Calculated properties

Cs₂MnNiI₆ in P3̄m1 (-3.6% uniaxial strain along [1-100]) was studied in PBE, where its computed band gap equals 0.51 eV.

Within PBE, Sn₂GeSi in Pm is found to have a volume of 28.7 Å³/atom.

WAlN₂ in P3m1 was studied in PBEsol, where its volume equals 11.0 Å³/atom.

CuZnO₂ in P4̄m2 was studied in PBE, where its volume equals 12.0 Å³/atom.

As measured, RbBr (Fm-3m) has a volume of 40.65 Å³/atom (diffraction). Within PET-MAD-S 1.6 (machine-learned potential), CsCl-type RbBr in Pm3̄m is found to have a volume of 35.5 Å³/atom.

ZrTiN₂O in Cc (-1% biaxial strain in the (001) plane) was studied in HSE06+D3(BJ)-ATM, where its computed smallest direct gap equals 3.016 eV.

Within PBE, GaAl in R3̄m (-3% biaxial strain in the (10-10) plane) (remark: doubtful) is found to have a lattice constant c of 13.39 Å.

In the lab, ZrO2 (baddeleyite, P21/c) shows a formation enthalpy of -1100.6 kJ/mol, or -3.8023 eV/atom. cubic ZrO2 in Fm-3m was studied in r2SCAN+rVV10, where its formation energy equals -3.76 eV/atom.

Within PET-OMat-S+D3(BJ) (machine-learned potential), BiSbSeTe₂ in Cm (-1.5% biaxial strain in the (001) plane) is found to have an energy relative to the unstrained cell of 2.288 meV/atom and a mean in-plane stress, positive in tension of -0.802 GPa.

TiTaAl2 in C2/m (+1.5% uniaxial strain along [010]) was studied in r2SCAN+SOC, where its density of states within about 0.4 eV of the Fermi level equals 0.573 states/eV per atom.

Within PBEsol, CoCu in P6̄m2 (-1.6% uniaxial strain along [11-20]) is found to have a computed band gap of 0.00 eV.

Within PBE+D3(BJ), MoReS₃Se in P3m1 (-1% biaxial strain in the (0001) plane) is found to have a lattice constant a of 3.104 Å, a lattice constant c of 12.46 Å, a density of 7.308 g/cm³, a mean distance to the nearest neighbour of 2.415 Å, a shortest distance from Mo to its first shell of neighbours of 2.391 Å and a longest distance from Mo to its first shell of neighbours of 2.393 Å.

CoMnSb in I4̄m2 was studied in PET-OMat-S (machine-learned potential) (remark: not the ground state), where its shear modulus (Hill average) equals 42.58 GPa, its Young's modulus (Hill average) equals 114.3 GPa, its highest zone-centre vibration of the computed cell equals 239.7 cm⁻¹, its Poisson's ratio (Hill average) equals 0.342, its longitudinal speed of sound in a polycrystal equals 4.724 km/s and its transverse speed of sound in a polycrystal equals 2.313 km/s.

Within PET-OMAD-S (machine-learned potential), Ga₄As₃Sb in R3m (-2.4% biaxial strain in the (0001) plane) is found to have a volume of 23.3 Å³/atom.

Within PBE+U, CuFeMnO4 in Cmcm is found to have a formation energy of -1.45 eV/atom.

W4S7Se in P3m1 (+5.4% shear strain between [1-100] and [0001]) was studied in PBE+D3(BJ), where its mean distance to the nearest neighbour equals 2.416 Å, its shortest distance from S to its first shell of neighbours equals 2.401 Å and its longest distance from S to its first shell of neighbours equals 2.413 Å.

Experimentally, TaNi2 (I4/mmm) has a volume of 13.11 Å³/atom (diffraction). Within EAM (force field), MoSi2-type TaNi₂ (remark: doubtful: it relaxed to a cell whose proportions differ from the given one's by over 8%) is found to have a volume of 12.7 Å³/atom.

Within GW (G0W0@PBE), HfGeO₄ in P4̄m2 is found to have a computed band gap of 2.35 eV.

Experimentally, ZnGeN2 (Pna21) has a volume of 11.40 Å³/atom (diffraction). Within PBE, ZnGeN₂ in R3m is found to have a volume of 12.0 Å³/atom.

Within PBE, Y₃Co₂Ge₂ in Pbcm is found to have a net magnetic moment of 0.00 μB/atom.

Within r2SCAN, a 2D sheet of CoO₂ (+1.6% uniaxial strain in its plane, at right angles to a shortest lattice vector) is found to have an electron affinity of 7.99 eV.

HgMgTe₂ in P6₃mc was studied in r2SCAN+rVV10, where its computed smallest direct gap equals 0.505 eV.

Within PBEsol, AuZn₄Al₅ in Cm is found to have a volume of 16.9 Å³/atom.

Within r2SCANh, InGa₄AlSb₆ in P3m1 is found to have a computed band gap of 0.60 eV.

Within r2SCAN+D3(BJ), CuSbPCl in P3m1 (-2.25% biaxial strain in the (0001) plane) is found to have a computed band gap of 0.51 eV.

Within MACE-MPA-0 (machine-learned potential), HfWO₄ in P2₁/c (-1% uniaxial strain along [010]) is found to have an energy relative to the unstrained cell of 0.320 meV/atom and a uniaxial stress, positive in tension of -0.846 GPa.

Within r2SCAN, Ge4SiC3 in P3m1 (remark: doubtful: it includes the strain energy of another functional's geometry) is found to have a formation energy of 1.13 eV/atom.

Experiment gives SiZrO4 (phase not stated) an electronic permittivity of 3.8 (refractive index squared). SiZrO₄ in I4̄m2 was studied in PBE, where its lowest optical phonon at the zone centre (negative if imaginary) equals 103.7 cm⁻¹ and its mean electronic relative permittivity equals 4.103.

Within r2SCAN, Ti3TlN in Pm-3m is found to have a volume of 14.8 Å³/atom.

Zn₂SSe in P4̄m2 was studied in PET-OMat-S+D3(BJ) (machine-learned potential) (remark: without LO-TO splitting), where its highest zone-center phonon frequency equals 287 cm-1.

In the lab, Ga2PAs (alloy, F-43m) shows a band gap of 2.0 eV (300 K). Ga2PAs in C2 was studied in HSE06, where its computed band gap equals 1.76 eV.

GeZrN₂ in R3̄m was studied in PBE, where its shear modulus (Hill average) equals 94.12 GPa, its Young's modulus (Hill average) equals 234.4 GPa, its elastic constant C11 equals 299.7 GPa, its elastic constant C12 equals 78.12 GPa, its elastic constant C13 equals 76.89 GPa and its elastic constant C33 equals 316.6 GPa.